Calculated properties

At the HSE06@PBE level, a sheet of Nb2O5 in P21/m (2 layers) shows a calculated smallest direct gap of 4.769 eV. Experimentally, bulk Nb2O5 (orthorhombic, Pbam) has a band gap of 3.5 eV. According to HSE06@PBE, the stannic sulfide (110) surface in I4̄2d (15.2 Å film) has a calculated smallest direct gap of 2.486 eV. As measured, bulk SnS2 (CdI2 type, P-3m1) has a smallest direct gap of 2.88 eV (single crystal, forbidden direct transitions, optical absorption). At the HSE06@PBE level, a nanosheet of ordered GeS₀.₂₅Se₀.₇₅ in Pmc2₁ (2 layers) shows a calculated smallest direct gap of 1.592 eV. According to PBE+D3, the (11-20) surface of BiSb3 in R3m (6.6 Å film) has a calculated smallest direct gap of 0.248 eV. According to PBE0@PBE, BiSb₃Sn₂Te₈ in Pm (remark: doubtful: the step to a band edge, which was taken from another method's bands, may not hold here) has a calculated smallest direct gap of 1.008 eV. At the HSE06@PBE level, a nanosheet of BrIMg in P3m1 (1 layer) shows a calculated smallest direct gap of 4.496 eV. According to vdW-DF-C09, a nanosheet of r-boron nitride in R3m (3 layers) has a calculated smallest direct gap of 4.043 eV. When BN (hexagonal (layered), P63/mmc) is measured, the smallest direct gap is 6.42 eV (film, 300 K, photocurrent excitation spectroscopy). According to PBEsol0, the gold yttrium sulfide AuYS₂ in P3m1 has a calculated smallest direct gap of 1.444 eV. At the PBE0@PBE level, the AsBaCdF (100) surface in P4/nmm (8.8 Å film) shows a calculated smallest direct gap of 2.185 eV. At the GLLB-SC level, the matlockite-type BaClF (100) surface in P4/nmm (6.6 Å film) shows a calculated smallest direct gap of 10.06 eV. According to HSE06@PBE, monoclinic ZrO2 in P21/c has a calculated smallest direct gap of 5.610 eV. In experiments on it, the smallest direct gap is 5.3 eV (monoclinic, electron energy loss spectroscopy). At the r2SCAN level, the (11-20) surface of Ga2Al3As5 in Cm (8.0 Å film) shows a calculated smallest direct gap of 1.782 eV. At the revPBE level, the LiN₃Na₂O₆ (010) surface in Imm2 (5.1 Å film) shows a calculated smallest direct gap of 2.478 eV. According to PBEsol, the (100) surface of Te5Se in C2 (5.9 Å film) has a calculated smallest direct gap of 0.749 eV. At the AM05 level, the (110) surface of ZnCl2 in I-42d (10.3 Å film) shows a calculated smallest direct gap of 3.770 eV. According to r2SCAN, the scandium yttrium nitride Sc₄YN₅ in C2/m has a calculated smallest direct gap of 1.182 eV. According to RPBE, the elemental tin (0001) surface in P6₃/mmc (7.7 Å film, hydrogen-capped) has a calculated smallest direct gap of 0.255 eV. As measured, bulk Sn (α, Fd-3m) has a band gap of 0.0 eV (0 K). At the PBE+D4 level, the ordered Ga₀.₆Al₀.₄P (010) surface in Cm (7.7 Å film) shows a calculated smallest direct gap of 1.582 eV. At the BLYP+D3 level, the (010) surface plane of barium gallium arsenide BaGa₂As₂ in P2₁/c (14.8 Å film) shows a calculated smallest direct gap of 0.964 eV. According to LDA, the Ge₂Sb₂Se₅ (010) surface in Cm (5.6 Å film) has a calculated smallest direct gap of 0.850 eV. According to PBE0@PBE, the alpha-quartz silicon(IV) oxide (0001) surface (5.5 Å film) has a calculated smallest direct gap of 6.289 eV. In experiments on bulk SiO2 (P42/mnm), the optical gap is 8.75 eV (single crystal, 290 K, optical absorption threshold). According to r²SCAN0, the (110) surface plane of yttrium protactinium oxide YPaO₄ in I4₁/amd (3.8 Å film) has a calculated smallest direct gap of 5.894 eV. At the r2SCAN level, the (0001) surface of β-Ge3N4 in P63/m (4.7 Å film) shows a calculated smallest direct gap of 0.616 eV. At the PBE level, the (010) surface plane of mercury zinc telluride Hg₂ZnTe₃ in Imm2 (13.8 Å film) shows a calculated smallest direct gap of 0.594 eV.